Computed values

DFT (LDA) run on SrSe in R3m, on the lattice of SrS finished: theoretical minimum vertical band gap = 2.540 eV; vs measured: unstrained SrSe (NaCl structure, Fm-3m): smallest direct gap = 4.47 eV (2 K, at X)
rVV10 run on SnZnTe2 in P3m1 (remark: doubtful: the gap is so narrow that the bands may be crossed or inverted) finished: theoretical minimum vertical band gap = 0.034 eV
rev-vdW-DF2 run on SrZnAsF in P4/nmm, same cell size and shape as BaZnAsF finished: theoretical minimum vertical band gap = 0.544 eV
r2SCAN0 run on NaGaGe in P6_3/mmc finished: theoretical minimum vertical band gap = 1.669 eV
r2SCAN+D3(BJ) run on pyrite-type CdO2, -3.6% isotropic strain within the (110) plane finished: theoretical minimum vertical band gap = 2.003 eV
HISS run on ordered Mg0.5Hg0.5Se in Pmn2_1 finished: theoretical minimum vertical band gap = 1.829 eV
evGW0@PBEsol run on Na2PtS2 in Cmc2_1 finished: theoretical minimum vertical band gap = 2.944 eV
RS-DDH run on MgGa2GeN4 in I-42m, -0.5% uniaxial strain along [001] finished: theoretical minimum vertical band gap = 3.724 eV
rVV10 run on HHgCl3 in P-1 finished: theoretical minimum vertical band gap = 2.643 eV
DFT-r2SCAN run on IrSbP in P2_1/c, +3% isotropic strain within the (001) plane finished: theoretical minimum vertical band gap = 0.995 eV
vdW-DF2 run on LiZn2GaSe4 in I-42m finished: theoretical minimum vertical band gap = 1.083 eV
DFT-PBEsol run on LiHf2N3 in P-3m1 finished: theoretical minimum vertical band gap = 2.647 eV
DFT-HSE06 run on Ag2ZnSnS4 in I-42m, under biaxial strain of +1.5% in the (001) plane, other dimensions fixed finished: theoretical minimum vertical band gap = 1.350 eV, strain energy = 3.806 meV per atom, ⟨σ∥⟩ (tension positive) = 1.699 GPa
DFT-HSE06 run on ordered Mg0.5Zn0.5O in R3m finished: theoretical minimum vertical band gap = 3.182 eV; vs measured: Mg0.5Zn0.5O (alloy, P63mc): band gap = 4.5 eV (film)
WC run on PbSnTe2 in R-3m finished: theoretical minimum vertical band gap = 0.325 eV
DFT (LDA) run on LaAuS2 in C2/m finished: theoretical minimum vertical band gap = 1.188 eV